Computed values

trigonal ZrLi2N2 (space group P-3m1) by DFT-r2SCAN => calculated minimum direct energy gap 2.82 eV
NaVWO6 (space group R3) by DFT-HSE06 => calculated minimum direct energy gap 3.48 eV
monoclinic Cs2S2O7 (space group C2) by DFT-HSE06 => calculated minimum direct energy gap 6.98 eV
rhombohedral NbBiBa2O6 (space group R-3) by DFT-HSE06 => calculated minimum direct energy gap 3.18 eV; vs measured: NbBiBa2O6 (double perovskite, R-3): smallest direct gap = 3.24 eV (film, UV-vis transmission and reflection)
orthorhombic SnBrCl (space group Pnma) by DFT-HSE06 => calculated minimum direct energy gap 3.72 eV
orthorhombic NaMgAlCN2F4 (space group Pnma) by DFT-HSE06 => calculated minimum direct energy gap 5.81 eV
tetragonal ScBiO4 (space group I41md) by DFT-r2SCAN => calculated minimum direct energy gap 0.42 eV
GaAlCl4 (space group P4/n) by DFT-HSE06 => calculated minimum direct energy gap 5.20 eV
monoclinic NaCa4B3O9 (space group Pm) by DFT-HSE06 => calculated minimum direct energy gap 5.87 eV
demicheleite-(Br) (BiSBr) by r²SCAN+rVV10 => calculated minimum direct energy gap 2.34 eV; vs measured: BiSBr (Pnma): smallest direct gap = 2.25 eV (nanostructure, optical absorption)
rhombohedral Pb4Sr3Te7 (space group R3) by DFT-HSE06 => calculated minimum direct energy gap 2.21 eV
Lu2(CN2)Br4 (space group C2/m) by DFT-HSE06 => calculated minimum direct energy gap 4.34 eV